ordered Li₃As₀.₅P₀.₅ [P6̄m2], 1 + 1 superlattice by PET-OMat-S (machine-learned potential) => atomic volume 15 Å3/atom
Cd₃SnSe₂Te₂ [Fmm2] by HSE06 => atomic volume 27 Å3/atom
In3AuBi4 [I-42m] by PET-OMAD-S (machine-learned potential) => atomic volume 36 Å3/atom
Ca₂ZnWO₆ [I4/m] by r2SCAN => atomic volume 12 Å3/atom
LaYRu₂Co₂B₄ [C222], +1.5% uniaxial strain along [100] by PBEsol => atomic volume 14 Å3/atom
ordered Ge₀.₇₅Si₀.₂₅O₂ [Immm] by r2SCAN => atomic volume 9 Å3/atom
Fe3Ge [Pm-3n] by PET-OMat-S (machine-learned potential) => atomic volume 12 Å3/atom; vs measured: Fe3Ge (P63/mmc): volume = 12.21 Å³/atom (diffraction)
Sr₂Ag₂Al [Immm] by PBEsol => atomic volume 26 Å3/atom